Formula; Symmetry; Method; V/N [Å3/atom]; expt.
tetragonal Ni3Rh3IrW; P-4m2, No. 115; MACE-MPA-0 (machine-learned potential); 13; -
hexagonal GaAlZr6P; P-6, No. 174; HISS; 20; -
IrAsTe; Pmn21; PET-OMat-S+D3(BJ) (machine-learned potential); 20; -
MgHgSe2; Cm; PBEsol+D3; 27; -
Ba2Bi2S5; C2/m; DFT (r2SCAN); 30; -
monoclinic NiCuCo10; Cm, No. 8; MACE-MPA-0 (machine-learned potential); 11; -
tetragonal B5N4P; I-4, No. 82; PET-OMAD-S (machine-learned potential); 7; -
monoclinic Zn2Mg3SSe4; C2, No. 5; DFT-PBEsol; 24; -
monoclinic Sc4Y2P2As3Sb; Cm, No. 8; DFT (r2SCAN); 22; -
rhombohedral PbCdO3; R-3, No. 148; DFT-PBEsol; 14; -
tetragonal InMgPt4La4; P4/m, No. 83; DFT (r2SCAN); 25; -
tetragonal Pt2Fe; I4/mmm, No. 139; DFT-PBEsol; 14; -
Ni3Cu2Al5; Cmmm; DFT-PBEsol; 12; -
orthorhombic GaAl7Ca2; C222, No. 21; DFT-PBEsol; 21; -
trigonal Pb2GeBr6; P-31m, No. 162; r2SCAN+rVV10; 33; -
monoclinic Ni5MgAs2; C2/m, No. 12; DFT (r2SCAN); 13; -
orthorhombic Ni8Fe3Mn; Fmmm, No. 69; DFT-PBEsol; 11; -
cubic Ni3Rh; Pm-3m, No. 221; DFT-PBEsol; 11; -
Al8P5BiAs2; Pm; hybrid DFT (HSE06); 22; -
tetragonal UNa4O5; I4/m, No. 87; DFT (r2SCAN); 13; -
WNi4; C2/m; DFT-PBEsol; 12; WNi4 (I4/m): volume = 11.67 Å³/atom (diffraction)
Al2Te5; C2/m; HSE06+D3; 33; -
rhombohedral Ga2Zn2Ca2Ba; R-3m, No. 166; DFT-PBEsol; 26; -
tetragonal CdMgBa2; P4/mmm, No. 123; BEEF-vdW; 40; -